Computed values

Heusler Co₂GeTi(110) surface / RPBE (remark: on (110), next to Co and Ti) / dissociative chemisorption energy of NH₃ with fragments on neighbouring sites at the RPBE level -1.39 eV
CaF₆Sn₂ (P-1, No. 2) / r2SCAN+rVV10 / bulk modulus 28 GPa
magnesium thiogallate(011) surface (Imma, No. 74) / r2SCAN meta-GGA (remark: perhaps lowered by a distortion) / specific surface energy 0.24 J/m^2
F₄₈PdSn₈Sr₇ (Fm-3m, No. 225) / r2SCAN0 / ρ_calc 3.31 g cm⁻³ / formation energy ΔEcp relative to the most competing phases 15 meV/atom
Ca2CuGe2 (C2/m) / r2SCAN+rVV10 / net spin moment 0.00 μ_B/atom
Nb2GaC MAX phase (P63/mmc) / GGA-PBEsol / elastic shear modulus 115 GPa / Young's modulus of elasticity 287 GPa
V4C (I41/amd) / r2SCAN meta-GGA / E_f -0.25 eV per atom
CuNiV4O12 (C2) / HSE06 hybrid DFT (remark: the magnetic order is undecided) / highest magnetic moment on any atom 1.71 Bohr magnetons / net magnetization 0.15 T / magnetic energy difference ΔE = E_other − EFM (lowest-energy other order) 0.0 meV per magnetic atom
ErFe₃Ge₂ (P6/mmm, No. 191) / r2SCAN meta-GGA / average vacancy-set energy 1.97 eV
Sr2GaSbO6 (C2/m) / r2SCAN+rVV10 / electron density-of-states effective mass 0.32 m_e / hole density-of-states effective mass 5.33 m_e / closest approach in energy of the next band to the lowest conduction band in the vicinity of the CBM 3.98 eV / m*e along the lightest axis 0.29 m_e / heaviest principal electron mass 0.34 m_e / splitting between the spin-up and spin-down conduction band minima 0.00 eV
BiMn₂O₆ (P-31m, No. 162) / HSE06 hybrid DFT / calculated electronic band gap 0.00 eV
ilmenite-type sodium bismuthate / HSE06 hybrid DFT / calculated smallest direct gap 2.76 eV
H₄Ni₃O₅ (P-3m1, No. 164), start: r²SCAN / DFT (r2SCAN) / band gap of the r2SCAN starting point for G0W0 2.87 eV
Cs₂HgSiTe₄(100) surface (I-42m, No. 121) / r2SCAN+rVV10 / specific surface energy 0.28 J/m^2
LaAsP4 (P21/m) / r2SCAN+rVV10 / elastic shear modulus 30 GPa / Young's modulus of elasticity 77 GPa
CoNi₂O₂₄P₆Ti₃ (R3, No. 146) / r2SCAN+U (remark: the magnetic order is undecided) / net spin moment 0.03 μ_B/atom
GePtY₂(100) surface (P2₁/m, No. 11) / r2SCAN meta-GGA / specific surface energy 0.98 J/m^2
cadmium tetraphosphide (P2₁/c, No. 14) / HSE06 hybrid DFT / calculated smallest direct gap 1.21 eV; vs observed: optical gap 1.0 eV (monoclinic, polycrystal, 300 K, optical absorption edge)
NaTl-type LiZn (Fd-3m), (331) surface / GGA-PBEsol / work function φ 3.39 eV
O₁₀U₂Y₃ (C2/m, No. 12) / HSE06 hybrid DFT / calculated smallest direct gap 1.79 eV
KPd₂(111) surface (Fd-3m, No. 227) / r2SCAN meta-GGA / specific surface energy 0.71 J/m^2
orthorhombic bismuth vanadate / r2SCAN meta-GGA / mean atomic volume 13.3 A^3/atom; vs observed: volume 13.51 Å³/atom (diffraction)
WC-type hafnium monosulfide (P-6m2, No. 187) / r2SCAN meta-GGA / elastic shear modulus 101 GPa / Young's modulus of elasticity 251 GPa
CTi₆(10-10) surface (P-31m, No. 162) / RPBE / ΔE_H (RPBE) -0.84 eV
hafnium indium carbide MAX phase(0001) surface / r2SCAN meta-GGA / specific surface energy 1.85 J/m^2
CaCl₈Li₆ (Fm-3m, No. 225) / HSE06 hybrid DFT / calculated smallest direct gap 7.50 eV
barium thiosilicate (Pnma, No. 62) / r2SCAN meta-GGA / E_f -1.89 eV per atom
TlSrAsO4 (P212121) / PBEsol ΔSCF, scaled to measurement / estimated lowest 4f→5d absorption energy of Ce³⁺ 3.64 eV
BaCu₄Ge₂(0001) surface (R-3m, No. 166) / the study of adsorption in HSE06 (starting from r2SCAN's structures) / hybrid-DFT (HSE06) adsorption energy for *H -0.341 eV / E_ads of CO (HSE06) -0.49 eV / ΔE_ads(H) − ΔE_ads(CO) (HSE06) 0.15 eV
BaCa₇O₄₀Sn₁₆ (Fmm2, No. 42) / a learned potential, harmonic, on a structure that the potential relaxed and DFT didn't / wavenumber of the lowest-lying q = 0 optical phonon computed with an ML potential (negative for an unstable mode) -61 cm⁻¹ / maximum phonon frequency at Γ from a machine-learned interatomic potential (no NAC) 789 cm⁻¹ / lowest vibrational wavenumber among modes that double the unit cell (machine-learned force field, negative when imaginary) -62 cm⁻¹ / most negative phonon frequency (MLIP, 0 if no imaginary modes) -62 cm⁻¹ / maximum phonon frequency (machine-learning potential) 792 cm⁻¹
Al₇O₄₈TiW₁₂ (P1, No. 1) / HSE06 hybrid DFT / calculated electronic band gap 2.38 eV
vanadium dioxide(B) / r2SCANh (remark: the magnetic order is undecided) / highest magnetic moment on any atom 0.86 Bohr magnetons / net magnetization 0.34 T / magnetic energy difference ΔE = E_other − EFM (lowest-energy other order) 0.0 meV per magnetic atom